Sn2GeSe6 (P-31m) / rev-vdW-DF2 / formation enthalpy -0.3 eV/atom
NaNbO3 (R3c), -1.5% uniaxial strain along [0001] / PBE / strain energy 1.485 meV per atom / σ (uniaxial, tension positive) -2.378 GPa
Eu2TiNi3 (P-3) / PBE+U / cell volume per atom 21 Å³/atom
Ni (Im-3m) / PET-OMat-S (machine-learned potential) (remark: doubtful: the cell is unstable against strain in DFT) / C11 155.5 GPa / C12 221.9 GPa / C44 156.6 GPa
MnFePd6 (Fm-3m) / PW91 / magnetic moment 1.1 μB/atom
KAgMnS2 (I-4m2) / PBE (remark: not the ground state) / magnetic moment 1.0 μB/atom
Ga2AlAs3 (Cm) / HSE06@PBE / calculated E_gap 1.2 eV
SrMn2ZrO6 (P4/mmm), at 12 GPa / PBEsol / cell volume per atom 10 Å³/atom
wurtzite ZnS (P63mc) / PBEsol / calculated density 4.199 g/cm3 / ⟨d_NN⟩ 2.321 Å / lattice parameter a 3.785 Å / cell parameter along the c axis 6.213 Å / S-site bond length averaged over the 4 nearest neighbours 2.322 Å; vs measured: density 4.09 g/cm³ (wurtzite 2H, X-ray density), a = 3.82, c = 6.26 Å (hexagonal)
ThTi2O6 (C2/c), +0.5% [010] uniaxial strain / PBEsol (remark: without LO-TO splitting) / top zone-centre optical mode 721 cm^-1; vs measured: unstrained ThTi2O6 (brannerite (monoclinic), C2/m): highest zone-centre phonon 765 cm⁻¹ (ceramic, Raman spectroscopy)
wurtzite GaP (P63mc), +1.5% [1-100] uniaxial strain, lateral dimensions fixed / GFN1-xTB (tight binding) / strain energy 1.923 meV per atom / σ (uniaxial, tension positive) 1.816 GPa
GdMn4Fe2Sn6 (Cmm2) / PBE+U / max. atomic spin moment m_s 7.050 Bohr magnetons
Sr3VMnO8 (R3m), +2% (0001) biaxial strain / PET-OMat-S (machine-learned potential) / cell volume per atom 15 Å³/atom
AuScSn2O6 (Pmm2), at 10 GPa / WC (remark: doubtful: the gap is so narrow that the bands may be crossed or inverted) / calculated minimum direct band gap 0.665 eV
CdZnSi2O6 (R3), +2% [1-100] uniaxial strain / PBEsol / strain energy 3.328 meV per atom / σ (uniaxial, tension positive) 5.686 GPa
CdMnPI (Cm) / optB86b-vdW / average DOS within approximately ±0.4 eV of the Fermi level 0.417 states/eV per atom / max. atomic spin moment m_s 3.217 Bohr magnetons
tetragonal Ru2Si3 (P-4c2), -1.5% uniaxial strain along [001] / PBEsol / mean ε_trans 0.433 %
Sn2Ta2O7 (Fd-3m) / MACE-MPA-0 (machine-learned potential) / cell volume per atom 14 Å³/atom; vs measured: volume 13.08 Å³/atom (diffraction)
Cr3SiP (P-421m) / PBEsol / formation enthalpy 0.0 eV/atom
Rb2HfCl6 (Fm-3m), on the lattice of Cs2HfCl6 / PET-OMat-S+D3(BJ) (machine-learned potential) / bulk modulus B_0 11 GPa
HfN (P63/mmc), -0.8% [0001] uniaxial strain / r²SCAN (remark: doubtful) / Fermi velocity averaged over the Fermi surface 7.059 10⁵ m/s
NaAlSi (P4/nmm), +2.25% (001) biaxial strain / LDA / cell volume per atom 20 Å³/atom; vs measured: unstrained NaAlSi (P4/nmm): volume 21.03 Å³/atom (diffraction)
rutile NiF2 (P42/mnm) / PBE+U / m_e* 0.48 m₀
ZrSi2Nb2N5 (R3m) / PET-OMAD-S (machine-learned potential) / min. optical phonon freq. at Γ (imag. as negative) 16.89 cm^-1